compound  space group  case  functional  remark  result  measured
vacancy-ordered double perovskite rubidium hexachlorostannate(IV)  -  -  BLYP  -  Voigt-Reuss-Hill Poisson ratio ν<sub>VRH</sub> 0.294; speed of sound (longitudinal, polycrystalline) 2.251 km s⁻¹; shear sound speed (polycrystalline) 1.216 km s⁻¹; Debye temperature from elastic wave velocities 125.1 K  -
dicobalt boride  I4/mcm, #140  -  PBEsol  -  cell length a 4.902 angstrom; length of lattice vector c 4.184 angstrom; density ρ 8.503 g cm⁻³; ⟨d<sub>NN</sub>⟩ 2.100 angstrom; minimum distance from Co to its nearest neighbors 2.105 angstrom; distance from Co to its farthest first-shell neighbor 2.655 angstrom  a = 5.01, c = 4.21 Å (CuAl2 type (C16)), density = 8100 kg/m³, or 8.1 g/cm³
MoGeO<sub>4</sub>  P-42<sub>1</sub>m, #113  -  PBEsol+DMFT  -  maximum PM-phase persistent d-shell moment 1.664 μB; maximum instantaneous local moment of a d shell 2.137 μB  -
SrPtMnGe<sub>2</sub>  I-4m2, #119  -  MACE-MPA-0 (machine-learned potential)  without LO-TO splitting  top zone-centre optical mode 215 cm-1  -
C<sub>4</sub>I<sub>2</sub>F<sub>6</sub>Te  C2/c, #15  -  SevenNet-0+D3(BJ) (machine-learned potential)  without LO-TO splitting  top zone-centre optical mode 1676 cm-1  -
half-Heusler TiPtGe  F-43m  +2.4% shear strain between [001] and [110]  WC  -  computed lowest direct band-gap energy E<sub>dir</sub> 1.736 eV  -
C10H18Br2N4S2Sn  P-1  -  r2SCAN+D3(BJ)-ATM  -  computed energy gap 3.77 eV  -
NbCoGe  Pnma, #62  -  PBEsol  -  average DOS within approximately ±0.4 eV of the Fermi level 0.611 states/eV per atom  -
SrTaO<sub>2</sub>  C2/m, #12  in the CaTaO<sub>2</sub> lattice  OFR2  -  computed energy gap 0.00 eV  -
TaW3S3Se5  P3m1  -  r2SCAN+rVV10  -  computed energy gap 0.00 eV  -
InGeTe<sub>3</sub>  R-3, #148  -  TM  doubtful: it includes the strain energy of another functional's geometry  E<sub>form</sub> -0.22 eV per atom  -
C<sub>9</sub>H<sub>5</sub>N  P-1, #2  (001) biaxial strain, ε = +0.75%  r2SCAN+D3(BJ)  -  harmonic average of the effective mass of holes over crystal directions 2.971 mₑ; E<sub>strained</sub> − E<sub>unstrained</sub> 0.071 meV atom⁻¹; avg. in-plane stress (+ = tension) 0.131 GPa  -
Mn<sub>3</sub>AlTe<sub>6</sub>  Pm, #6  under 1.5 GPa  LDA  -  average DOS within approximately ±0.2 eV of the Fermi level 0.545 states/eV per atom; spin polarization around the Fermi energy -27.69 %; largest atomic spin magnetic moment 3.154 μB  -
ordered In<sub>0.5</sub>Al<sub>0.5</sub>P<sub>0.25</sub>As<sub>0.75</sub>  Cmm2, #35  (001) biaxial strain, ε = +3%  mBEEF  -  volume 25.5 Å^3/atom  -
Mg<sub>6</sub>Si<sub>2</sub>NF  Fm-3m, #225  (111) biaxial strain, ε = -0.8%  TPSS  -  volume 15.6 Å^3/atom  -
YAlB<sub>2</sub>O<sub>6</sub>  R-3, #148  -  PBEsol  -  modulus of rigidity (Hill average) 83.16 GPa; VRH-averaged elastic modulus E 215.7 GPa; elastic modulus C<sub>11</sub> 369.6 GPa; elastic modulus C<sub>12</sub> 129.5 GPa; elastic modulus C<sub>13</sub> 109.3 GPa  -
pseudobrookite-type Sc<sub>2</sub>TiO<sub>5</sub>  -  (001) biaxial strain, ε = +2.4%  PBEsol  doubtful: two programs disagree under PBEsol  effective mass of electrons 3.80 mₑ  -
In<sub>2</sub>N  P6<sub>3</sub>mc, #186  -  PBEsol  -  average DOS within approximately ±0.2 eV of the Fermi level 0.250 states/eV per atom  -
Ni<sub>5</sub>Al  Pmmn, #59  -  MACE-MPA-0 (machine-learned potential)  without LO-TO splitting  top zone-centre optical mode 305 cm-1  -
ordered Cd<sub>0.25</sub>Mg<sub>0.75</sub>S<sub>0.75</sub>Te<sub>0.25</sub>  R3m, #160  -  N12  without LO-TO splitting  top zone-centre optical mode 322 cm-1  -
PbH3Br  Cmc21  -  rVV10  -  frequency of the lowest Γ-point optical mode (negative values denote imaginary frequencies) 23.55 cm-1  -
CoPtPdSi<sub>3</sub>  P4mm, #99  under 15 GPa  AM05  -  average DOS within approximately ±0.2 eV of the Fermi level 0.467 states/eV per atom  -
EuMg5  Cmmm  -  HSE06  not the ground state  volume 26.3 Å^3/atom  EuMg5 (P63/mmc): volume = 28.07 Å³/atom (diffraction)
H<sub>8</sub>N<sub>2</sub>ClF  F-43m, #216  under 2.5 GPa  MS2  -  harmonic average of the effective mass of holes over crystal directions 1.887 mₑ  -